Calculated properties

When Ge (Fd-3m) at ambient pressure is measured, the volume is 22.64 Å³/atom (298 K, diffraction). We ran GFN1-xTB (tight binding) on germanium-I (under an applied pressure of 1 GPa) and found that its volume is 24.0 Å³/atom.